DFT results

In experiments on CsF (Fm-3m), the highest zone-centre phonon is 127 cm⁻¹ (film, far-infrared transmission). rock salt cesium fluoride ((001) plane strained biaxially by +4.5%) was studied in DFT-LDA (remark: without LO-TO splitting), where its top zone-centre optical mode equals 166 cm^-1.
Hf2Zr3NbN6 [P3m1] was studied in PET-OMat-S (machine-learned potential) (remark: without LO-TO splitting), where its top zone-centre optical mode equals 633 cm^-1.
In the lab, SnO2 (P42/mnm) shows a highest zone-centre phonon of 781 cm⁻¹ (Raman). rutile tin dioxide [P42/mnm] was studied in r²SCAN (remark: without LO-TO splitting), where its top zone-centre optical mode equals 765 cm^-1.
ordered Mg0.5Zn0.5O [P4/mmm] ((001) plane strained biaxially by -1.5%) was studied in LDA+U (remark: without LO-TO splitting), where its top zone-centre optical mode equals 502 cm^-1.
ordered Sn0.2Si0.8C [P3m1] ((11-20) plane strained biaxially by +0.5%) was studied in GGA-PBE (remark: without LO-TO splitting), where its top zone-centre optical mode equals 893 cm^-1.
TiPBr [P3m1] was studied in PBE+D3(BJ) (remark: without LO-TO splitting), where its top zone-centre optical mode equals 390 cm^-1.
Within SevenNet-l3i5 (machine-learned potential), ordered MgZr0.5Ti0.5O3 [Amm2] (remark: without LO-TO splitting) is found to have a top zone-centre optical mode of 861 cm^-1.
Within GGA-PBEsol, Sc4AlGaN6 [C2/m] (+1.6% biaxial strain in the (001) plane) (remark: without LO-TO splitting) is found to have a top zone-centre optical mode of 641 cm^-1.
Sr2PdCdO4 [P4/mmm] was studied in SevenNet-0 (machine-learned potential) (remark: without LO-TO splitting), where its top zone-centre optical mode equals 668 cm^-1.
ordered Ga0.8Al0.2N [Cm] was studied in PET-OMat-S+D3(BJ) (machine-learned potential) (remark: without LO-TO splitting), where its top zone-centre optical mode equals 719 cm^-1.
CrNbS4 [P-6m2] (P = 2 GPa) was studied in rVV10 (remark: doubtful; without LO-TO splitting), where its top zone-centre optical mode equals 441 cm^-1.
TiMo3N4 [P-6m2] was studied in GGA-PBEsol (remark: without LO-TO splitting), where its top zone-centre optical mode equals 637 cm^-1.
As measured, unstrained MgSiN2 (wurtzite-derived orthorhombic, Pna21) has a highest zone-centre phonon of 1026 cm⁻¹ (powder, Raman). chalcopyrite magnesium silicon nitride (+1% axial strain in the [110] direction) was studied in GGA-PBEsol (remark: without LO-TO splitting), where its top zone-centre optical mode equals 864 cm^-1.
In experiments on SrO (Fm-3m), the highest zone-centre phonon is 224 cm⁻¹. Within GGA-PBEsol, rock salt strontium oxide (remark: without LO-TO splitting) is found to have a top zone-centre optical mode of 209 cm^-1.
In experiments on C (Fd-3m), the highest zone-centre phonon is 1332 cm⁻¹ (diamond, single crystal, Raman). Within GGA-PBEsol, diamond (carbon) (remark: without LO-TO splitting) is found to have a top zone-centre optical mode of 1307 cm^-1.
Within PET-OMat-S (machine-learned potential), LaHfN2 [P4/mmm] (remark: without LO-TO splitting) is found to have a top zone-centre optical mode of 499 cm^-1.
A 2D slab of H2MnO2 (+2% in-plane biaxial strain) was studied in MACE-MPA-0 (machine-learned potential) (remark: without LO-TO splitting), where its top zone-centre optical mode equals 3719 cm^-1.
ordered Hf0.5Zr0.5O2 [P-4m2] was studied in GGA-PBE (remark: without LO-TO splitting), where its top zone-centre optical mode equals 640 cm^-1.
Within MACE-MPA-0 (machine-learned potential), Ca2FeNbO6 [P4/mmm] (remark: without LO-TO splitting) is found to have a top zone-centre optical mode of 704 cm^-1.
Within BLYP, half-Heusler yttrium platinum bismuthide (remark: without LO-TO splitting) is found to have a top zone-centre optical mode of 142 cm^-1.
ordered Ca0.5Sr0.5PbO3 [P4/mmm] was studied in SevenNet-l3i5 (machine-learned potential) (remark: without LO-TO splitting), where its top zone-centre optical mode equals 628 cm^-1.
Within revPBE, AlB2-type MgB2 [P6/mmm] (remark: without LO-TO splitting) is found to have a top zone-centre optical mode of 681 cm^-1.
titanium aluminide [P-6m2] (+1.6% (11-20) biaxial strain, out-of-plane dimension fixed) was studied in GGA-PBEsol (remark: without LO-TO splitting), where its top zone-centre optical mode equals 320 cm^-1.
Within GFN1-xTB (tight binding), a 2D slab of NbWS4 (+2.4% in-plane biaxial strain) (remark: without LO-TO splitting) is found to have a top zone-centre optical mode of 387 cm^-1.
Within SevenNet-l3i5 (machine-learned potential), beryllium hydride [P3121] (remark: without LO-TO splitting) is found to have a top zone-centre optical mode of 1950 cm^-1.
ordered CuS0.5Se0.5 [P-6m2] was studied in SevenNet-0 (machine-learned potential) (remark: without LO-TO splitting), where its top zone-centre optical mode equals 326 cm^-1.
NiCu2Al [F-43m] (P = 6 GPa) was studied in r²SCAN (remark: without LO-TO splitting), where its top zone-centre optical mode equals 338 cm^-1.
ordered Mg0.75Cd0.25O [Pm-3m] (P = 4.5 GPa) was studied in GGA-PBEsol (remark: without LO-TO splitting), where its top zone-centre optical mode equals 594 cm^-1.
Within PET-OMat-S (machine-learned potential), Al2PAs [Cm] (remark: without LO-TO splitting) is found to have a top zone-centre optical mode of 424 cm^-1.
scheelite-type potassium pertechnetate (P = 12 GPa) was studied in GGA-PBE (remark: without LO-TO splitting), where its top zone-centre optical mode equals 953 cm^-1.
Ta2S5 [C2/m] was studied in PET-OMAD-S (machine-learned potential) (remark: doubtful: it relaxed to a cell whose proportions differ from the given one's by over 8%; without LO-TO splitting), where its top zone-centre optical mode equals 427 cm^-1.
A 2D slab of ordered Mo0.5W0.5Te2 (-1.5% in-plane biaxial strain) was studied in PET-MAD-S 1.6 (machine-learned potential) (remark: without LO-TO splitting), where its top zone-centre optical mode equals 272 cm^-1.